## orthorhombic SiGeO4(1 0 0) slab (Cmmm, no. 65), film thickness 6.1 Å
PW91 results
remark: doubtful: it includes the strain energy of another functional's geometry
γ_surf: 0.78 J/m2

## Ti3Mo3Al2C4 (P3m1)
PBE results
cell parameter a: 3.039 Å
lattice parameter c: 18.69 Å

## HfSSe, neutral S antisite on the Se site (S(Se)) in a sheet, calculated in a cell of 36 atoms
HSE06 results
CBM depth below vacuum: 4.91 eV

## Lu2SO2 (Ima2)
HSE06@PBE results
calculated Eg: 3.30 eV
measured: Lu2SO2 (P-3m1): band gap 4.48 eV (powder, diffuse reflectance)

## monoclinic TiTaVSi6 (P2, no. 3)
PET-MAD-S 1.6 (machine-learned potential) results
average volume per atom: 13.5 Å3/atom

## monoclinic CdZn3O4 (Cm, no. 8), Y incorporated on the Zn sublattice (Y(Zn)) (site 5 of 6), substitution level 1/12
PET-OMat-S (machine-learned potential) results
energy of substitution: -4.18 eV

## hexagonal Be2Cr(10-10) slab (P6_3/mmc, no. 194), film thickness 7.3 Å
PBE results
remark: doubtful
γ_surf: 3.37 J/m2

## monoclinic K2La2Si3CO12 (Pm, no. 6)
SevenNet-0 (machine-learned potential) results
max. Γ phonon freq. (computed cell): 1504 cm⁻¹

## orthorhombic Sc2Pt3Si2(0 1 0) slab (Pbam, no. 55), film thickness 13.0 Å
optB88-vdW results
remark: doubtful: it includes the strain energy of another functional's geometry
γ_surf: 1.96 J/m2

## rhombohedral MgHgS2 (R3m, no. 160), As incorporated on the S sublattice (As(S)) (next to 1 Hg and 3 Mg), substitution level 1/14
LDA results
remark: doubtful: it includes the strain energy of another functional's geometry
energy of substitution: 3.17 eV

## Au (Fm-3m), (001) surface, 8.3 Å film
rSCAN results
remark: doubtful: it includes the strain energy of another functional's geometry
γ_surf: 1.04 J/m2
measured: Au (Fm-3m): mean surface energy 1.41 J/m² (at melting point, in vacuum, zero creep)

## rhombohedral elemental antimony(0001) slab, film thickness 11.0 Å
PET-OMat-S (machine-learned potential) results
γ_surf: 0.19 J/m2

## SnPbGe6S3Se5, two-dimensional (2D) nanosheet
r2SCAN results
remark: doubtful: it relaxed to a cell whose proportions differ from the given one's by over 8%
ionization potential: 4.98 eV

## Al5Sb2P2As (C2)
PBE results
average volume per atom: 24.7 Å3/atom

## monoclinic Ni3Al4 (C2/m, no. 12)
MEAM (force field) results
remark: doubtful: it relaxed to a cell whose proportions differ from the given one's by over 8%; without LO-TO splitting
highest optical phonon frequency at Γ: 417 cm⁻¹

## CrSiS3, two-dimensional (2D) nanosheet
PBE results
remark: not the ground state
CBM depth below vacuum: 4.88 eV

## trigonal Cu6SeS5 (P3m1, no. 156), neutral vacant S site (Vac(S)) (site 1 of 5), calculated in a cell of 36 atoms
r2SCAN results
electronic density of states near the Fermi level (within about 0.4 eV): 0.382 states/eV per atom

## GeSi2 (C2/m), neutral Ge-on-Si antisite (next to 2 Ge and 2 Si), under -3% of biaxial strain in the (001) plane ({311} on the underlying cubic axes), 36-atom cell
PBEsol results
avg. 1NN radial relaxation around the defect (+ outward, − inward): 0.038 Å
largest displacement of a host atom: 0.044 Å

## wurtzite gallium monophosphide(10-10) slab (P6_3mc, no. 186), film thickness 6.6 Å
HSE06@PBE results
ionization potential: 5.73 eV
measured: GaP (F-43m): ionisation energy 6.01 eV

## orthorhombic Ge3Si3N8 (Imm2, no. 44), neutral vacant Ge site (Vac(Ge)) (4-fold site), calculated in a cell of 28 atoms
LAK results
total magnetic moment per cell: 0.053 μ_B
highest spin moment of any atom: 0.075 μ_B

## orthorhombic silver(I) sulfide(1 0 0) slab (Cmcm, no. 63), film thickness 4.7 Å
PBEsol results
mean nearest-neighbour distance: 2.358 Å
film thickness (nucleus to nucleus): 3.827 Å
smallest interatomic separation: 2.345 Å

## orthorhombic Hg4SeTeS2 (Pmm2, no. 25)
PET-OMat-S (machine-learned potential) results
incompressibility: 42 GPa

## rhombohedral NaLiNb2O6 (R3, no. 146)
PBEsol results
cell parameter a: 5.273 Å
lattice parameter c: 14.81 Å

## tetragonal MnCoCuAl(1 1 0) slab (P4mm, no. 99), film thickness 8.3 Å
PBE results
remark: not the ground state
electronic density of states near the Fermi level (within about 0.2 eV): 0.574 states/eV per atom
spin polarization P close to the Fermi level: -10.12 %
highest spin moment of any atom: 3.520 μ_B